Simulation summary

Task: estimate the LDA result for In2PAs (P-4m2, #115).
Answer: volume 26.1 Å³/atom

Measurements on unstrained NiMn (P4/mmm) find a volume of 11.89 Å³/atom (diffraction).
Q: What does MEAM (force field) give for NiMn (R-3m) (+1.5% biaxial strain in the (0001) plane)?
A: The volume is 11.9 Å³/atom.